Relaxed structures from a DFT study of interstitial Pd in LaAlO3 (R-3c)

They can include metastable forms and reference structures, such as a clean host or a free molecule. Learned potentials proposed many of the starting structures, and made any amorphous part.

A periodic cell (Al16La16O48Pd, charge +1, net moment 1 μB), relaxed in HSE06:
81
Lattice="-5.3688 3.0997 8.7405 -5.3688 -3.0997 -8.7405 0 -6.1993 8.7405" pbc="T T T"
La -5.378 -3.116 -5.454
O -5.299 -4.583 -3.372
O -4.083 -2.158 -3.271
O -6.806 -2.401 -3.216
Al -5.394 -3.115 -2.224
La -2.28 -1.285 -1.427
O -3.945 -3.996 -1.269
La -5.349 -6.18 -1.09
O -6.627 -4.032 -1.054
La -8.058 -1.563 -1.095
O -5.589 -1.514 -1.14
Pd -4.028 -2.326 -0.002
O -5.285 -7.683 1.003
O -8.078 -3.057 1.043
O -4.149 -5.268 1.109
O -2.467 -3.137 1.136
O -6.808 -0.64 1.101
O -1.427 -0.621 1.05
O -6.869 -5.5 1.22
O -9.5 -0.809 1.185
O -4.11 -0.657 1.266
La -5.774 -3.367 1.425
Al -5.374 -6.265 2.209
Al -8.111 -1.516 2.205
Al -2.661 -1.538 2.221
O -3.933 -6.91 3.201
La -2.687 -4.639 3.249
O -1.249 -2.252 3.212
O -6.614 -7.17 3.285
O -9.335 -2.477 3.29
O -3.971 -2.496 3.269
O -6.696 -2.262 3.289
O -8.171 -0.047 3.347
La -5.37 -0.013 3.286
La -8.156 -4.688 3.35
O -5.52 -4.73 3.396
O -2.756 -0.07 3.369
Al -5.37 -3.103 4.437
Al -0.02 -3.075 4.372
Al -2.665 1.522 4.366
O -2.534 -6.122 5.342
O -7.965 -6.143 5.383
O -5.252 -1.506 5.391
O -6.727 0.71 5.449
O -4.088 0.924 5.448
La -5.367 -6.214 5.488
O -9.487 -3.929 5.537
O -4.121 -3.942 5.537
O -6.804 -3.705 5.496
O -1.441 -3.681 5.453
La -8.053 -1.54 5.452
La -2.677 -1.536 5.451
Al -2.68 -4.588 6.529
Al -5.312 -0.037 6.532
Al -8.035 -4.64 6.581
O -1.185 -5.352 7.517
O -3.904 -5.584 7.63
O -6.607 -5.342 7.575
O -6.616 -0.911 7.637
O -3.923 -0.744 7.552
O -9.27 -5.579 7.66
O -2.769 -3.169 7.735
La -5.379 -3.103 7.652
O -5.345 1.505 7.694
O -8.133 -3.178 7.751
Al -5.393 -6.152 8.736
Al -8.03 -1.6 8.742
Al -2.742 -1.586 8.719
Al -10.68 -6.166 8.759
O -5.29 -4.574 9.728
La -2.705 -4.672 9.829
La -8.044 -4.648 9.826
O -4.153 -2.173 9.818
La -5.365 0.009 9.832
O -6.815 -2.409 9.903
Al -5.388 -3.111 10.897
O -3.936 -3.823 11.942
O -6.619 -4.047 11.982
O -5.458 -1.609 12.095
Al -8.053 -4.649 13.042
La -5.267 -3.065 14.128

A periodic cell (Al16La16O48Pd), relaxed in HSE06:
81
Lattice="-5.3688 3.0997 8.7405 -5.3688 -3.0997 -8.7405 0 -6.1993 8.7405" pbc="T T T"
La -5.382 -3.108 -5.437
O -5.244 -4.62 -3.316
O -6.793 -2.485 -3.294
O -4.078 -2.165 -3.281
Al -5.379 -3.088 -2.194
La -2.337 -1.311 -1.417
O -3.948 -3.99 -1.264
O -5.713 -1.421 -1.274
La -5.342 -6.164 -1.096
O -6.637 -4.008 -1.054
La -8.071 -1.558 -1.104
Pd -3.966 -2.328 0.072
O -5.263 -7.71 1.033
O -4.136 -5.286 1.105
O -8.063 -3.083 1.076
O -9.487 -0.837 1.146
O -6.798 -0.664 1.095
O -1.419 -0.651 1.063
O -6.846 -5.518 1.175
O -2.3 -3.268 1.307
O -4.101 -0.607 1.276
La -5.748 -3.338 1.379
Al -5.375 -6.258 2.2
Al -2.654 -1.55 2.224
Al -8.106 -1.519 2.203
O -3.945 -6.883 3.229
O -6.629 -7.148 3.276
La -8.138 -4.682 3.34
La -2.691 -4.646 3.256
O -9.338 -2.464 3.288
O -3.974 -2.473 3.27
O -6.691 -2.24 3.296
O -1.255 -2.153 3.315
O -8.19 -0.026 3.311
La -5.36 -0.016 3.268
O -2.795 -0.031 3.334
O -5.542 -4.708 3.362
Al -5.37 -3.099 4.425
Al -0.019 -3.071 4.375
Al -2.666 1.519 4.366
O -7.919 -6.18 5.431
O -2.509 -6.138 5.36
O -5.235 -1.524 5.42
La -2.669 -1.536 5.445
O -6.739 0.681 5.437
La -5.374 -6.206 5.482
O -9.475 -3.989 5.476
O -4.107 -3.967 5.493
O -6.797 -3.722 5.488
O -1.42 -3.7 5.468
La -8.063 -1.541 5.473
O -4.088 0.917 5.451
Al -2.682 -4.591 6.531
Al -5.323 -0.033 6.535
Al -8.039 -4.64 6.578
O -9.297 -5.563 7.646
O -3.929 -5.565 7.613
O -6.634 -5.255 7.65
O -1.222 -5.337 7.563
O -6.625 -0.9 7.642
O -3.936 -0.711 7.586
O -8.191 -3.145 7.689
La -5.384 -3.108 7.667
O -2.8 -3.142 7.699
O -5.38 1.528 7.66
Al -5.388 -6.181 8.722
Al -2.739 -1.585 8.719
Al -10.698 -6.173 8.755
Al -8.028 -1.588 8.755
La -8.043 -4.657 9.806
La -2.715 -4.689 9.831
O -5.245 -4.601 9.767
O -6.801 -2.527 9.816
O -4.136 -2.191 9.824
La -5.344 0.01 9.833
Al -5.39 -3.117 10.891
O -6.623 -4.037 11.987
O -3.947 -3.768 11.992
O -5.511 -1.573 12.04
Al -8.052 -4.651 13.039
La -5.289 -3.071 14.134

A periodic cell (Al16La16O48Pd, charge +4), relaxed in HSE06:
81
Lattice="-5.3688 3.0997 8.7405 -5.3688 -3.0997 -8.7405 0 -6.1993 8.7405" pbc="T T T"
La -5.381 -3.086 -5.445
Al -2.755 -1.543 -4.317
O -5.235 -4.553 -3.352
O -6.818 -2.359 -3.171
O -4.141 -2.061 -3.203
Al -5.354 -3.044 -2.205
O -3.647 -3.844 -1.211
La -5.399 -6.239 -1.074
La -8.014 -1.544 -1.079
La -3.116 -0.824 -1.068
O -6.431 -4.011 -1.016
O -5.45 -1.541 -0.974
Al -8.01 -4.637 -0.015
Al -5.573 0.035 0.125
Al -0.067 0.011 0.057
O -2.408 -3.111 0.828
O -5.294 -7.674 1.023
O -7.993 -3.057 1.034
O -4.2 -5.206 1.138
La -5.438 -3.085 1.143
O -4.151 -0.772 1.141
O -1.519 -0.548 1.062
O -6.837 -5.466 1.214
O -9.554 -0.847 1.202
O -6.87 -0.655 1.164
Al -5.384 -6.182 2.205
Al -8.08 -1.562 2.218
Al -2.664 -1.491 2.174
O -3.902 -2.545 3.107
O -3.943 -6.902 3.224
O -6.636 -2.284 3.245
O -1.233 -2.253 3.167
O -6.633 -7.125 3.296
La -8.049 -4.672 3.295
La -2.693 -4.675 3.335
O -9.299 -2.507 3.295
La -5.349 -0.002 3.26
O -5.497 -4.704 3.39
O -8.189 -0.064 3.426
O -2.794 -0.049 3.376
Al -10.72 -3.093 4.374
Al -5.325 -3.087 4.357
O -5.118 -1.472 5.274
O -7.961 -6.116 5.382
La -5.496 -6.142 5.379
O -1.367 -3.688 5.435
La -8.078 -1.697 5.353
La -2.588 -1.532 5.413
O -2.626 -6.1 5.457
O -4.043 -3.867 5.475
O -4.134 1.025 5.461
O -9.465 -3.912 5.556
O -6.741 -3.719 5.557
O -6.842 0.533 5.744
Al -5.101 -0.101 6.445
Al -2.619 -4.466 6.468
Al -8.093 -4.682 6.607
O -3.754 -0.694 7.488
O -9.428 -5.727 7.611
O -6.726 -5.424 7.645
O -1.324 -5.357 7.574
O -6.382 -1.267 7.63
O -4.126 -5.279 7.666
La -5.295 -3.244 7.669
O -2.685 -3.099 7.692
Pd -7.322 0.288 7.656
O -8.255 -3.282 7.841
O -5.588 1.244 7.796
Al -8.126 -1.822 8.893
O -5.38 -4.625 9.849
O -4.149 -2.221 9.779
La -8.128 -4.724 9.928
La -2.679 -4.513 9.955
O -6.899 -2.483 10.037
La -5.241 -0.059 9.98
Al -5.41 -3.132 10.975
O -3.931 -3.806 11.944
O -5.447 -1.606 12.093
O -6.603 -4.092 12.21
Al -2.701 -4.637 13.131
La -5.363 -3.049 14.198

A periodic cell (Al16La16O48Pd, charge +3, net moment 1 μB), relaxed in HSE06 with forces of up to 0.19 eV/Å left:
81
Lattice="-5.3688 3.0997 8.7405 -5.3688 -3.0997 -8.7405 0 -6.1993 8.7405" pbc="T T T"
La -5.378 -3.094 -5.445
Al -2.743 -1.553 -4.306
O -5.237 -4.555 -3.36
O -6.82 -2.362 -3.165
O -4.158 -2.058 -3.223
Al -5.337 -3.052 -2.194
O -3.695 -3.85 -1.219
La -5.389 -6.231 -1.073
La -8.024 -1.549 -1.08
La -3.114 -0.802 -1.062
O -6.439 -4.011 -1.015
O -5.461 -1.54 -0.971
Al -8.004 -4.634 -0.014
Al -0.065 -0.005 0.049
Al -5.572 0.042 0.121
O -2.434 -3.093 0.859
O -5.287 -7.674 1.019
O -7.988 -3.056 1.031
O -4.184 -5.21 1.13
La -5.419 -3.085 1.132
O -1.514 -0.53 1.079
O -6.829 -5.466 1.215
O -9.553 -0.85 1.205
O -4.159 -0.761 1.154
O -6.872 -0.652 1.162
Al -5.376 -6.183 2.202
Al -8.081 -1.567 2.218
Al -2.662 -1.506 2.163
O -3.908 -2.543 3.11
O -3.936 -6.907 3.219
O -6.633 -2.289 3.236
O -1.229 -2.258 3.165
O -6.629 -7.134 3.296
La -8.047 -4.671 3.296
La -2.693 -4.671 3.327
O -9.294 -2.517 3.294
La -5.352 -0.002 3.27
O -5.486 -4.711 3.389
O -8.189 -0.07 3.422
O -2.794 -0.058 3.383
Al -10.718 -3.094 4.372
Al -5.324 -3.087 4.351
Al -2.704 1.556 4.395
O -5.122 -1.468 5.263
O -7.965 -6.122 5.379
La -5.494 -6.145 5.384
O -2.628 -6.088 5.446
O -1.369 -3.683 5.434
La -8.061 -1.689 5.374
La -2.595 -1.526 5.416
O -4.035 -3.854 5.463
O -6.748 -3.728 5.542
O -4.14 1.011 5.47
O -9.468 -3.914 5.561
O -6.849 0.549 5.711
Al -2.626 -4.46 6.471
Al -5.136 -0.116 6.472
Al -8.096 -4.686 6.606
O -3.747 -0.689 7.489
O -9.424 -5.722 7.61
O -6.739 -5.434 7.643
O -1.315 -5.338 7.573
O -6.339 -1.345 7.638
O -4.145 -5.238 7.663
La -5.298 -3.239 7.668
O -2.671 -3.088 7.692
Pd -7.342 0.3 7.655
O -8.256 -3.288 7.841
O -5.575 1.276 7.802
Al -8.096 -1.802 8.869
O -4.137 -2.221 9.794
La -8.128 -4.717 9.926
O -5.396 -4.625 9.86
La -2.678 -4.511 9.953
La -5.261 -0.07 9.953
O -6.899 -2.475 10.051
Al -5.41 -3.133 10.981
O -3.93 -3.818 11.945
O -5.444 -1.612 12.102
O -6.603 -4.087 12.207
La -5.371 -3.065 14.209

A periodic cell (Al16La16O48Pd, charge +4), relaxed in DD-RSH-CAM:
81
Lattice="-5.3688 3.0997 8.7405 -5.3688 -3.0997 -8.7405 0 -6.1993 8.7405" pbc="T T T"
La -5.383 -3.082 -5.445
Al -2.765 -1.54 -4.322
O -5.24 -4.551 -3.353
O -6.816 -2.351 -3.177
O -4.141 -2.065 -3.204
Al -5.363 -3.038 -2.214
O -3.624 -3.853 -1.211
La -5.398 -6.235 -1.075
La -8.018 -1.543 -1.078
La -3.112 -0.829 -1.068
O -6.431 -4.002 -1.021
O -5.447 -1.539 -0.976
Al -8.009 -4.636 -0.019
Al -5.576 0.034 0.127
Al -0.068 0.022 0.066
O -2.394 -3.123 0.815
O -5.304 -7.672 1.029
O -7.997 -3.057 1.034
O -4.195 -5.214 1.137
La -5.44 -3.084 1.143
O -4.149 -0.77 1.139
O -1.518 -0.551 1.061
O -6.833 -5.458 1.209
O -9.555 -0.842 1.204
O -6.868 -0.66 1.163
Al -5.385 -6.177 2.204
Al -8.08 -1.562 2.218
Al -2.662 -1.48 2.181
O -3.9 -2.535 3.105
O -3.953 -6.904 3.227
O -6.638 -2.286 3.244
O -1.234 -2.251 3.168
O -6.643 -7.108 3.297
La -8.048 -4.672 3.296
La -2.694 -4.671 3.334
O -9.301 -2.504 3.296
La -5.351 -0.001 3.261
O -5.487 -4.698 3.386
O -8.189 -0.062 3.424
O -2.787 -0.041 3.373
Al -10.721 -3.093 4.375
Al -5.322 -3.084 4.357
O -5.119 -1.473 5.274
O -7.972 -6.117 5.388
La -5.501 -6.139 5.377
O -1.365 -3.693 5.434
La -8.079 -1.696 5.351
La -2.59 -1.533 5.413
O -2.631 -6.099 5.459
O -4.037 -3.861 5.473
O -4.131 1.016 5.462
O -9.464 -3.91 5.557
O -6.739 -3.727 5.554
O -6.84 0.519 5.756
Al -5.097 -0.107 6.444
Al -2.617 -4.464 6.467
Al -8.094 -4.682 6.611
O -3.752 -0.699 7.485
O -9.435 -5.721 7.619
O -6.73 -5.428 7.648
O -1.326 -5.358 7.575
O -6.372 -1.266 7.625
O -4.122 -5.282 7.668
La -5.293 -3.251 7.67
O -2.677 -3.097 7.688
Pd -7.311 0.27 7.657
O -8.247 -3.284 7.843
O -5.591 1.224 7.796
Al -8.126 -1.827 8.896
O -4.144 -2.228 9.78
La -8.128 -4.726 9.928
O -5.39 -4.629 9.852
La -2.68 -4.508 9.957
O -6.897 -2.484 10.035
La -5.242 -0.058 9.982
Al -5.414 -3.134 10.974
O -3.941 -3.81 11.948
O -5.444 -1.605 12.092
O -6.614 -4.087 12.213
Al -2.706 -4.634 13.132
La -5.364 -3.05 14.2

A periodic cell (Al16La16O48Pd, charge +3, net moment 1 μB), relaxed in DD-RSH-CAM:
81
Lattice="-5.3688 3.0997 8.7405 -5.3688 -3.0997 -8.7405 0 -6.1993 8.7405" pbc="T T T"
La -5.38 -3.089 -5.445
Al -2.748 -1.553 -4.308
O -5.241 -4.553 -3.361
O -6.816 -2.354 -3.169
O -4.156 -2.062 -3.223
Al -5.34 -3.049 -2.2
O -3.675 -3.852 -1.22
La -5.388 -6.228 -1.073
La -8.026 -1.549 -1.08
La -3.115 -0.802 -1.061
O -6.437 -4.001 -1.019
O -5.455 -1.537 -0.973
Al -8.003 -4.633 -0.019
Al -5.577 0.042 0.124
Al -0.066 -0.001 0.054
O -2.424 -3.099 0.844
O -5.298 -7.674 1.024
O -7.993 -3.058 1.032
O -4.178 -5.219 1.127
La -5.418 -3.083 1.132
O -1.514 -0.534 1.077
O -6.824 -5.458 1.212
O -9.554 -0.845 1.208
O -4.157 -0.759 1.15
O -6.872 -0.657 1.161
Al -5.375 -6.18 2.201
Al -8.081 -1.567 2.217
Al -2.66 -1.5 2.166
O -3.906 -2.532 3.109
O -3.943 -6.91 3.222
O -6.635 -2.294 3.238
O -1.229 -2.257 3.165
O -6.638 -7.116 3.297
La -8.048 -4.67 3.296
La -2.694 -4.669 3.326
O -9.296 -2.512 3.296
La -5.353 -0.001 3.272
O -5.477 -4.706 3.385
O -8.188 -0.069 3.421
O -2.786 -0.052 3.378
Al -10.718 -3.094 4.373
Al -5.319 -3.084 4.351
Al -2.708 1.556 4.396
O -5.124 -1.47 5.263
O -7.976 -6.124 5.384
La -5.496 -6.143 5.385
O -1.367 -3.687 5.432
La -8.059 -1.688 5.377
La -2.596 -1.526 5.415
O -2.633 -6.088 5.451
O -4.028 -3.847 5.46
O -6.746 -3.739 5.536
O -4.138 1 5.47
O -9.465 -3.911 5.561
O -6.852 0.539 5.726
Al -2.624 -4.456 6.469
Al -5.133 -0.122 6.472
Al -8.098 -4.687 6.611
O -3.745 -0.693 7.486
O -9.431 -5.717 7.618
O -6.745 -5.438 7.647
O -1.319 -5.343 7.572
O -6.328 -1.346 7.636
O -4.146 -5.232 7.665
La -5.294 -3.252 7.669
O -2.661 -3.084 7.686
Pd -7.337 0.291 7.655
O -8.248 -3.287 7.842
O -5.583 1.259 7.803
Al -8.096 -1.805 8.871
O -4.13 -2.229 9.797
La -8.128 -4.717 9.927
O -5.408 -4.629 9.864
La -2.679 -4.508 9.953
O -6.898 -2.475 10.05
La -5.263 -0.071 9.95
Al -5.415 -3.136 10.98
O -3.939 -3.822 11.948
O -5.439 -1.611 12.099
O -6.613 -4.082 12.21
La -5.372 -3.066 14.211

A periodic cell (Al16La16O48Pd, charge +2), relaxed in DD-RSH-CAM with forces of up to 0.15 eV/Å left:
81
Lattice="-5.3688 3.0997 8.7405 -5.3688 -3.0997 -8.7405 0 -6.1993 8.7405" pbc="T T T"
La -5.365 -3.11 -5.463
Al -8.034 -1.576 -4.376
O -5.286 -4.589 -3.348
O -4.079 -2.166 -3.275
O -6.794 -2.376 -3.198
Al -5.404 -3.121 -2.241
La -2.247 -1.258 -1.457
O -3.947 -3.882 -1.192
La -5.362 -6.19 -1.092
O -6.632 -4.026 -1.052
La -8.064 -1.563 -1.087
O -5.489 -1.572 -1.064
Pd -4.027 -2.326 -0.001
O -5.294 -7.687 1.008
O -1.422 -0.628 1.049
O -4.146 -5.277 1.106
O -8.097 -3.064 1.051
O -2.566 -3.08 1.06
O -6.802 -0.652 1.102
O -6.87 -5.506 1.218
O -9.491 -0.801 1.181
O -4.108 -0.77 1.19
La -5.808 -3.395 1.455
Al -5.372 -6.274 2.211
Al -8.118 -1.512 2.208
Al -2.65 -1.532 2.238
O -3.941 -6.922 3.201
O -1.26 -2.276 3.195
O -6.616 -7.17 3.287
La -2.693 -4.645 3.264
O -9.35 -2.456 3.291
O -3.975 -2.488 3.272
O -6.709 -2.269 3.302
O -2.768 -0.063 3.345
O -8.159 -0.044 3.342
La -5.379 -0.009 3.289
La -8.172 -4.693 3.362
O -5.512 -4.734 3.401
Al -5.368 -3.103 4.445
Al -0.02 -3.076 4.373
O -2.542 -6.118 5.337
O -7.978 -6.146 5.387
O -5.264 -1.509 5.395
O -6.713 0.717 5.436
O -4.073 0.904 5.447
La -5.36 -6.209 5.471
O -9.479 -3.928 5.529
O -4.114 -3.93 5.537
O -6.791 -3.718 5.508
O -1.439 -3.681 5.451
La -8.043 -1.544 5.451
La -2.69 -1.541 5.459
Al -2.682 -4.578 6.526
Al -5.305 -0.041 6.529
Al -8.036 -4.64 6.58
O -1.184 -5.346 7.519
O -3.909 -5.573 7.631
O -6.612 -5.378 7.572
La -5.37 -3.095 7.646
O -6.623 -0.899 7.635
O -3.931 -0.752 7.556
O -9.268 -5.563 7.668
O -8.139 -3.152 7.731
O -2.761 -3.165 7.729
O -5.326 1.512 7.685
Al -5.401 -6.136 8.735
Al -8.022 -1.616 8.743
Al -2.749 -1.591 8.715
Al -10.674 -6.161 8.763
O -5.284 -4.6 9.748
La -8.056 -4.651 9.833
La -2.69 -4.663 9.831
O -4.154 -2.191 9.81
La -5.359 0.007 9.824
O -6.811 -2.375 9.906
Al -5.388 -3.111 10.898
O -3.944 -3.825 11.949
O -6.631 -4.036 11.97
O -5.444 -1.607 12.092
Al -8.055 -4.649 13.033
La -5.251 -3.059 14.115

A periodic cell (Al16La16O48Pd, charge +1, net moment 1 μB), relaxed in DD-RSH-CAM:
81
Lattice="-5.3688 3.0997 8.7405 -5.3688 -3.0997 -8.7405 0 -6.1993 8.7405" pbc="T T T"
La -5.377 -3.116 -5.454
O -5.309 -4.584 -3.369
O -4.079 -2.167 -3.275
O -6.801 -2.397 -3.219
Al -5.395 -3.115 -2.226
La -2.274 -1.279 -1.431
O -3.951 -3.999 -1.264
La -5.348 -6.178 -1.091
O -6.634 -4.024 -1.055
La -8.053 -1.56 -1.094
O -5.58 -1.512 -1.143
Pd -4.028 -2.326 -0.002
O -5.293 -7.686 1.007
O -8.082 -3.06 1.047
O -4.146 -5.281 1.108
O -2.475 -3.139 1.139
O -6.804 -0.649 1.1
O -1.421 -0.629 1.051
O -6.865 -5.497 1.217
O -9.495 -0.804 1.183
O -4.104 -0.655 1.261
La -5.778 -3.373 1.429
Al -5.373 -6.269 2.211
Al -8.114 -1.515 2.206
Al -2.66 -1.538 2.223
O -3.938 -6.918 3.202
La -2.687 -4.635 3.247
O -1.253 -2.256 3.215
O -6.616 -7.164 3.286
O -9.341 -2.465 3.292
O -3.975 -2.486 3.273
O -6.701 -2.27 3.289
O -8.16 -0.047 3.345
La -5.369 -0.013 3.281
La -8.161 -4.689 3.352
O -5.51 -4.728 3.394
O -2.745 -0.069 3.366
Al -5.37 -3.102 4.441
Al -0.022 -3.073 4.372
Al -2.664 1.52 4.365
O -2.545 -6.123 5.343
O -7.975 -6.145 5.385
O -5.264 -1.506 5.393
La -2.678 -1.537 5.45
O -6.723 0.717 5.448
O -4.082 0.912 5.446
La -5.368 -6.215 5.491
O -9.483 -3.923 5.536
O -4.117 -3.934 5.536
O -6.799 -3.714 5.497
O -1.438 -3.688 5.451
La -8.054 -1.539 5.455
Al -2.681 -4.582 6.527
Al -5.309 -0.038 6.531
Al -8.033 -4.64 6.583
O -1.188 -5.354 7.52
O -3.908 -5.573 7.629
O -6.612 -5.347 7.577
O -6.619 -0.904 7.637
O -3.929 -0.749 7.555
O -9.272 -5.569 7.664
O -8.123 -3.175 7.749
O -2.76 -3.165 7.731
La -5.379 -3.105 7.652
O -5.34 1.507 7.691
Al -5.394 -6.15 8.736
Al -8.029 -1.601 8.742
Al -2.746 -1.588 8.718
Al -10.677 -6.164 8.76
O -5.3 -4.577 9.73
La -2.708 -4.674 9.829
La -8.042 -4.649 9.826
O -4.151 -2.183 9.815
La -5.37 0.008 9.832
O -6.811 -2.404 9.9
Al -5.389 -3.112 10.895
O -3.941 -3.829 11.943
O -6.624 -4.038 11.981
O -5.449 -1.608 12.094
Al -8.053 -4.65 13.038
La -5.263 -3.064 14.127

A periodic cell (Al16La16O48Pd), relaxed in DD-RSH-CAM:
81
Lattice="-5.3688 3.0997 8.7405 -5.3688 -3.0997 -8.7405 0 -6.1993 8.7405" pbc="T T T"
La -5.383 -3.11 -5.437
O -5.262 -4.619 -3.323
O -6.79 -2.474 -3.29
O -4.074 -2.176 -3.284
Al -5.379 -3.093 -2.197
La -2.332 -1.306 -1.416
O -3.957 -4.013 -1.272
O -5.692 -1.427 -1.265
La -5.338 -6.161 -1.098
O -6.644 -4.002 -1.056
La -8.062 -1.556 -1.101
Pd -3.973 -2.327 0.067
O -5.269 -7.714 1.037
O -4.132 -5.299 1.104
O -8.064 -3.084 1.078
O -9.483 -0.835 1.144
O -6.796 -0.668 1.095
O -1.413 -0.656 1.066
O -6.841 -5.514 1.172
O -2.319 -3.261 1.298
O -4.096 -0.589 1.281
La -5.747 -3.345 1.381
Al -5.373 -6.263 2.201
Al -8.108 -1.517 2.204
Al -2.655 -1.546 2.225
O -3.948 -6.89 3.231
O -6.631 -7.141 3.278
La -8.141 -4.683 3.341
La -2.691 -4.641 3.251
O -9.344 -2.455 3.288
O -3.978 -2.462 3.274
O -6.692 -2.247 3.293
O -1.26 -2.163 3.311
O -8.181 -0.026 3.31
La -5.358 -0.016 3.264
O -2.78 -0.032 3.338
O -5.532 -4.707 3.36
Al -5.369 -3.098 4.429
Al -0.021 -3.068 4.373
Al -2.664 1.517 4.366
O -7.93 -6.18 5.43
O -2.52 -6.14 5.363
O -5.244 -1.524 5.421
La -2.669 -1.538 5.443
O -6.735 0.689 5.438
La -5.373 -6.209 5.487
O -9.471 -3.982 5.477
O -4.103 -3.962 5.492
O -6.792 -3.73 5.487
O -1.419 -3.708 5.466
La -8.065 -1.541 5.475
O -4.082 0.908 5.451
Al -2.682 -4.586 6.531
Al -5.32 -0.035 6.534
Al -8.037 -4.64 6.58
O -3.931 -5.555 7.615
O -6.636 -5.267 7.646
O -1.226 -5.341 7.566
O -6.628 -0.896 7.641
O -3.941 -0.713 7.589
O -9.298 -5.556 7.65
O -8.174 -3.151 7.692
La -5.384 -3.11 7.667
O -2.793 -3.138 7.696
O -5.375 1.529 7.658
Al -5.387 -6.176 8.726
Al -2.742 -1.586 8.718
Al -10.694 -6.172 8.756
Al -8.029 -1.59 8.751
La -8.039 -4.655 9.806
La -2.721 -4.69 9.832
O -5.261 -4.595 9.764
O -6.799 -2.514 9.818
O -4.133 -2.197 9.821
La -5.352 0.009 9.832
Al -5.393 -3.117 10.887
O -6.628 -4.027 11.988
O -3.952 -3.775 11.993
O -5.501 -1.573 12.04
Al -8.052 -4.652 13.036
La -5.287 -3.069 14.135
